DFT results

* In3NPAs(11-20) slab (P3m1), t_film = 6.0 Å: DFT-PBE VBM depth below vacuum 5.0 eV
* ordered WS1.5Se0.5 (Pmm2), neutral S vacancy (site 1 of 3), relative to the pure elements, supercell of 24 atoms: PBE+D3(BJ) E_form 3.4 eV
* Al3SbAs2 (Cmc21): PET-MAD-S 1.6 (machine-learned potential) volume per atom 25 Å³ per atom
* Y2TaNbO8 (P2): MACE-MPA-0 (machine-learned potential) volume per atom 13 Å³ per atom
* LaNbO4 (I41/a): PET-MAD-S 1.6 (machine-learned potential) (remark: doubtful: this method may have relaxed the cell to another structure than the given one) volume per atom 14 Å³ per atom [expt.: LaNbO4 (C2/c): volume = 13.85 Å³/atom (diffraction)]
* PbF2 (lead(II) fluoride) (P41212), (001) surface, t_film = 8.0 Å: optB86b-vdW computed minimum direct band gap 4.698 eV [expt.: bulk PbF2 (cubic, Fm-3m): band gap = 5.0 eV]
* InGa2As3 (Cm), Te atom occupying an As lattice site (next to 4 Ga), in-plane biaxial strain of +0.8%, (10-10) orientation (pseudocubic {211}), 1-in-12 substitution: PBEsol+D3(BJ) (remark: doubtful: it includes the strain energy of another functional's geometry) energy of substitution 0.4 eV
* GeSe2 (germanium diselenide) (P-3m1), 2D form, number of layers: 4: PBE+D3(BJ) cleaving energy 0.4 J m-2
* r-boron nitride, 2D form, number of layers: 4: rev-vdW-DF2 (remark: doubtful) VBM depth below vacuum 5.6 eV
* w-indium(III) nitride, Si atom occupying an In lattice site, 1 of 18 replaced: DFT-r2SCAN energy of substitution -1.9 eV
* CoNiCu2Al6 (P3m1), Li atom occupying a Cu lattice site (next to 8 Al and 3 Co), 1 of 6 replaced: DFT-PBEsol lattice parameter a 4.048 Å, unit cell dimension c 9.842 Å, average distance from the dopant site to its 11 nearest neighbors 2.585 Å, change in average atomic volume 0.579 %
* L11 NiCu(11-20) slab, t_film = 3.7 Å: DFT-PBEsol net spin moment 0.2 μ_B/atom
* ordered MoS0.5Se1.5 (Cm), 2D form, number of layers: 3: PBE+D3(BJ) computed minimum direct band gap 1.123 eV
* matlockite PbFCl (P4/nmm), (100) surface, 10.0 Å film: DFT (LDA) surface formation energy 0.5 J m-2
* RuNi2Si6(10-10) slab (P-3m1), t_film = 13.3 Å: DFT-PBEsol surface formation energy 1.6 J m-2
* ordered In0.5Al0.5N (I-42d): DFT-PBEsol lattice parameter a 4.701 Å, unit cell dimension c 9.207 Å, D_calc 5.543 g/cm³, mean NN distance 1.965 Å, min. internuclear distance 1.900 Å
* Ti2CuAl(110) slab (Pmmm), t_film = 7.0 Å: DFT-PBE computed bandgap 0.0 eV
* AgRhO2 (P63/mmc), (10-10) surface, 13.2 Å film: PW91 conduction band minimum below the vacuum level 4.5 eV
* In3Al2As4Sb (Cm): DFT-PBE computed bandgap 0.4 eV
* Hf2GeSi3 (C2): DFT-PBE volume per atom 17 Å³ per atom
* ordered Sn0.25Si0.25Ge0.5 (R3m), neutral Ge antisite on the Si site, 28 atoms/cell: DFT-PBE DOS within ~0.4 eV of EF 0.082 states/eV per atom
* K3RbTa4O12 (C2): DFT-PBEsol mean interatomic distance between rubidium and its 4 nearest neighbouring atoms 2.743 Å, mean interatomic distance between potassium and its 4 nearest neighbouring atoms 2.704 Å
* L12 Mg3In (Pm-3m), neutral B in an interstitial position, 32-atom supercell, In-rich conditions: DFT-PBE (remark: doubtful: it includes the strain energy of another functional's geometry) E_form 1.6 eV
* CdI2-type manganese iodide, 2D form, number of layers: 2: rev-vdW-DF2 (remark: not the ground state) conduction band minimum below the vacuum level 4.6 eV
* CuAu-type NiPt, Au atom occupying a Pt lattice site, 1 of 16 replaced: PET-OMat-S (machine-learned potential) energy of substitution 0.5 eV
* Ga5PAs4 (Cm): DFT-r2SCAN lattice parameter a 13.18 Å, cell parameter along the b axis 3.976 Å, unit cell dimension c 9.738 Å
* SnGe3Si2N8 (R3m), neutral Sn antisite on the Si site (4-fold site), 28 atoms/cell: HSE06@PBE computed largest energy gap near the Fermi level 3.587 eV, computed HOMO-LUMO gap 3.587 eV
* TiNbSi4 (Amm2), neutral Nb antisite on the Ti site, 30 atoms/cell: AM05 DOS within ~0.4 eV of EF 0.410 states/eV per atom
* Fe2RuCo3Ni6 (Cm): DFT-PBEsol D_calc 9.589 g/cm³, mean NN distance 2.451 Å, lattice parameter a 4.280 Å, cell parameter along the b axis 7.417 Å, unit cell dimension c 8.217 Å, conventional unit-cell parameter β 100.0 deg
* Al2Ga4Se3S3 (Cm): DFT (LDA) volume per atom 22 Å³ per atom
* C54 TiSi2 (Fddd), (100) surface, 6.0 Å film: DFT (LDA) (remark: doubtful: it includes the strain energy of another functional's geometry) surface formation energy 2.5 J m-2
* TaSe2 (tantalum diselenide), neutral Ta vacancy in a sheet, 36-atom supercell, Se-rich conditions: DFT-PBE E_form 2.0 eV